Simulation summary

When La2Mn2CSi2 (#12) is calculated with PET-OMat-S (machine-learned potential), the mean atomic volume is 18 Å3/atom.
When Ga3AlBN5 (#160) is calculated with BEEF-vdW, the mean atomic volume is 10 Å3/atom.
We ran rev-vdW-DF2 on SnO (#29) and found that its mean atomic volume is 19 Å3/atom. Experiment gives SnO (P4/nmm) a volume of 17.46 Å³/atom (diffraction).
When LuSc2ZnN (#123) is calculated with HISS, the mean atomic volume is 18 Å3/atom.